Q: What does GGA-PBEsol give for HgTe (space group P3221) (remark: without LO-TO splitting)?
A: The top zone-centre optical mode is 165 cm-1.
In the lab, HgTe (zinc blende, F-43m) shows a highest zone-centre phonon of 116 cm⁻¹ (film, 1.5 K, resonant Raman scattering).

Task: estimate the PET-OMat-S (machine-learned potential) result for TiIn2CoO6 (space group P-6m2, #187) (remark: without LO-TO splitting).
Answer: top zone-centre optical mode 669 cm-1

Q: What does LDA give for In2TeSe (space group R3m) (remark: without LO-TO splitting)?
A: The top zone-centre optical mode is 215 cm-1.

Task: estimate the GGA-PBEsol result for lead zirconium oxide (space group P4mm, #99) (on the lattice of PbTiO3) (remark: doubtful; without LO-TO splitting).
Answer: top zone-centre optical mode 698 cm-1

Q: What does GGA-PBEsol give for CuAu-ordered Al0.5Ga0.5N (+2% biaxial strain in the (001) plane, other dimensions held) (remark: without LO-TO splitting)?
A: The top zone-centre optical mode is 649 cm-1.

Q: What does PET-MAD-S 1.6 (machine-learned potential) give for Y4LaN5 (space group R-3m, #166) (+2% biaxial strain in the (0001) plane) (remark: without LO-TO splitting)?
A: The top zone-centre optical mode is 532 cm-1.

Task: estimate the GGA-PBE result for NiSi2 (space group Fm-3m) (+2% uniaxial strain along [111], other dimensions held) (remark: without LO-TO splitting).
Answer: top zone-centre optical mode 306 cm-1

Task: estimate the MACE-MPA-0 (machine-learned potential) result for RuTiV2O8 (space group Imm2) (remark: without LO-TO splitting).
Answer: top zone-centre optical mode 681 cm-1

Task: estimate the MACE-MPA-0 (machine-learned potential) result for SnRu2CaO6 (space group R32, #155) (remark: without LO-TO splitting).
Answer: top zone-centre optical mode 542 cm-1

Q: What does GGA-PBE give for Pb2CdMgO4 (space group Pm, #6) (+5.4% shear strain between [001] and [010]) (remark: without LO-TO splitting)?
A: The top zone-centre optical mode is 558 cm-1.

Task: estimate the PET-OMAD-S+D3(BJ) (machine-learned potential) result for ordered AlSb0.25As0.75 (space group P-43m, #215) (+1.5% biaxial strain in the (001) plane, other dimensions held) (remark: without LO-TO splitting).
Answer: top zone-centre optical mode 376 cm-1

Q: What does GGA-PBEsol give for zinc blende hafnium monocarbide (+1.2% uniaxial strain along [111]) (remark: without LO-TO splitting)?
A: The top zone-centre optical mode is 564 cm-1.

Task: estimate the PET-OMat-S (machine-learned potential) result for NiCo2Fe3 (space group P4/mmm, #123) (remark: without LO-TO splitting).
Answer: top zone-centre optical mode 247 cm-1

Task: estimate the rev-vdW-DF2 result for ordered W0.5Mo0.5Te2 (space group P-6m2, #187) (remark: without LO-TO splitting).
Answer: top zone-centre optical mode 282 cm-1

Task: estimate the PET-OMat-S (machine-learned potential) result for Ni2CoRuSi8 (space group Cmmm, #65) (remark: without LO-TO splitting).
Answer: top zone-centre optical mode 393 cm-1

Task: estimate the GGA-PBEsol result for rutile MgF2 (space group P42/mnm) (remark: without LO-TO splitting).
Answer: top zone-centre optical mode 507 cm-1
Experiment gives it a highest zone-centre phonon of 515 cm⁻¹ (polarized Raman scattering at room temperature).

Q: What does SevenNet-0 (machine-learned potential) give for ordered Hf0.25Zr0.75S2 (space group I-42m, #121) (remark: without LO-TO splitting)?
A: The top zone-centre optical mode is 331 cm-1.

Q: What does r²SCAN give for TiTaRu2 (space group P4/mmm) (at 8 GPa) (remark: without LO-TO splitting)?
A: The top zone-centre optical mode is 289 cm-1.

Task: estimate the GGA-PBEsol result for ordered Mg0.5Zn0.5O (space group Pmn21, #31) (remark: without LO-TO splitting).
Answer: top zone-centre optical mode 584 cm-1

Q: What does PBE+D3 give for PbSnO2 (space group P4mm) (+1% uniaxial strain along [001]) (remark: without LO-TO splitting)?
A: The top zone-centre optical mode is 430 cm-1.

Q: What does PET-OMAD-S (machine-learned potential) give for Zn2CdO3 (space group P63mc, #186) (+2.4% uniaxial strain along [0001], other dimensions held) (remark: without LO-TO splitting)?
A: The top zone-centre optical mode is 548 cm-1.

Q: What does GGA-PBEsol give for Ba2BiTaO6 (space group R-3) (remark: without LO-TO splitting)?
A: The top zone-centre optical mode is 761 cm-1.

Q: What does GGA-PBEsol give for ZrTiCN (space group P4/mmm) (remark: without LO-TO splitting)?
A: The top zone-centre optical mode is 639 cm-1.

Task: estimate the GGA-PBEsol result for ZnCd2SeTe2 (space group P3m1, #156) (+0.75% biaxial strain in the (0001) plane) (remark: without LO-TO splitting).
Answer: top zone-centre optical mode 189 cm-1

Task: estimate the BLYP result for ordered GaSb0.25As0.75 (space group P-43m, #215) (on the lattice of In4SbAs3) (remark: doubtful; without LO-TO splitting).
Answer: top zone-centre optical mode 168 cm-1

Q: What does GFN1-xTB (tight binding) give for B6N5P (space group P-62m, #189) (remark: without LO-TO splitting)?
A: The top zone-centre optical mode is 1376 cm-1.

Task: estimate the GFN1-xTB (tight binding) result for ordered Ge0.7Si0.3 (space group R3m, #160) (remark: without LO-TO splitting).
Answer: top zone-centre optical mode 377 cm-1

Q: What does PBE+D3 give for a sheet of ordered GaSe0.5S0.5 (remark: without LO-TO splitting)?
A: The top zone-centre optical mode is 339 cm-1.

Task: estimate the GGA-PBEsol result for hexagonal indium(III) nitride (remark: without LO-TO splitting).
Answer: top zone-centre optical mode 562 cm-1
In experiments on InN (F-43m), the highest zone-centre phonon is 457 cm⁻¹ (film, Raman scattering).

Q: What does PET-MAD-S 1.6 (machine-learned potential) give for Ge5Si2C3 (space group Cm, #8) (remark: without LO-TO splitting)?
A: The top zone-centre optical mode is 1043 cm-1.

Q: What does PET-MAD-S 1.6 (machine-learned potential) give for SnGeSi2O8 (space group C2/m, #12) (remark: without LO-TO splitting)?
A: The top zone-centre optical mode is 869 cm-1.

Task: estimate the r²SCAN result for Pt2ThSi2 (space group I4/mmm, #139) (-3.6% biaxial strain in the (100) plane) (remark: without LO-TO splitting).
Answer: top zone-centre optical mode 469 cm-1